lithiotantite (LiTa₃O₈) by PBEsol (remark: doubtful) => hole eff. mass (directional harmonic avg.) 2.149 m_e
lithium metagermanate (Imm2) by PBEsol => hole eff. mass (directional harmonic avg.) 2.157 m_e
SnZrBr₆ (C2/m), 2D sheet, 1L by LDA => hole eff. mass (directional harmonic avg.) 0.283 m_e
Sn₂PtS₆ (C2/m), 2D sheet, 1L by rev-vdW-DF2 => hole eff. mass (directional harmonic avg.) 0.506 m_e
Hg₂GeTe₄ (Fmm2) by HSE06 => hole eff. mass (directional harmonic avg.) 0.205 m_e; vs expt.: Hg2GeTe4 (I-4): hole mass 0.21 m_e (polycrystal, 323 K, density-of-states mass from Seebeck and Hall data)
BaIn2Po4 (I422) by r2SCAN => hole eff. mass (directional harmonic avg.) 0.219 m_e, G_VRH 12.19 GPa, Young's modulus (Voigt–Reuss–Hill average) 30.59 GPa, C11 30.12 GPa, C12 14.57 GPa, C13 12.98 GPa
Rb₂PoBr₆ (Fm3̄m) by TASK => hole eff. mass (directional harmonic avg.) 2.293 m_e
LaYSi₂O₇ (C2) by BEEF-vdW (remark: doubtful) => hole eff. mass (directional harmonic avg.) 2.550 m_e
InAl₃AsSb₃ (Cm) by optPBE-vdW => hole eff. mass (directional harmonic avg.) 0.137 m_e
MgZn2Al3Sb3Te3 (Cm) by HSE06 => hole eff. mass (directional harmonic avg.) 0.225 m_e, ZnAlSbTe–MgAlSbTe mixing energy (R3m endmembers as reference) 1.726 meV/atom
In2Al2Se3Te (Pm) by r²SCAN+D3(BJ) => hole eff. mass (directional harmonic avg.) 0.376 m_e, G_VRH 15.43 GPa, Young's modulus (Voigt–Reuss–Hill average) 38.48 GPa, νH 0.246
Ta₂NbSe₁₂I (P4̄2₁c) by r2SCAN => hole eff. mass (directional harmonic avg.) 1.222 m_e, highest phonon frequency at q = 0 for the cell used in the calculation 311.8 cm-1
MgHg₂ZnS₄ (R3m) by PBEsol => hole eff. mass (directional harmonic avg.) 0.210 m_e, G_VRH 18.47 GPa, Young's modulus (Voigt–Reuss–Hill average) 50.44 GPa, C11 91.00 GPa, C12 48.51 GPa
Hg₂Zn₅Cd₃S₂Te₈ (P1) by r2SCAN => hole eff. mass (directional harmonic avg.) 0.211 m_e, HgZn₄STe₄–HgCd₄STe₄ mixing energy (I4̄ endmembers as reference) 3.305 meV/atom
ScSeCl (Pmmn) by r2SCAN (remark: doubtful) => hole eff. mass (directional harmonic avg.) 0.570 m_e
ordered SnSe₀.₆₂₅S₀.₃₇₅ (P1) by r²SCAN+rVV10 => hole eff. mass (directional harmonic avg.) 0.273 m_e, SnS–SnSe mixing energy (Cmc21 endmembers as reference) 5.103 meV/atom
KPb₂C₂O₆F (P6₃/mmc), 2D sheet, 1L by r²SCAN+rVV10 => hole eff. mass (directional harmonic avg.) 1.912 m_e
Rb₄O₈ICl₃ (Imm2) by r2SCAN => hole eff. mass (directional harmonic avg.) 1.756 m_e, RbO₂Cl–RbO₂I mixing energy (Cmcm endmembers as reference) 8.030 meV/atom
Cs₂CaICl₃ (Immm) by r2SCAN (remark: doubtful) => hole eff. mass (directional harmonic avg.) 1.805 m_e
lead chromate (I4₁/a) by mBJ => hole eff. mass (directional harmonic avg.) 1.240 m_e
MgZrSe₂ (P6₃/mmc) by r²SCAN+D3(BJ)+SOC (remark: doubtful) => hole eff. mass (directional harmonic avg.) 0.367 m_e
InAl₂GaAs₂Sb₂ (Cm) by HSE06 => hole eff. mass (directional harmonic avg.) 0.207 m_e, InAl₃As₂Sb₂–InGa₃As₂Sb₂ mixing energy (Cm endmembers as reference) -7.424 meV/atom
Ca₃MgS₃O (Amm2) by mBJ => hole eff. mass (directional harmonic avg.) 0.879 m_e
Cs₂GeCl₄Br₂ (I4/mmm) by PBEsol (remark: doubtful) => hole eff. mass (directional harmonic avg.) 1.335 m_e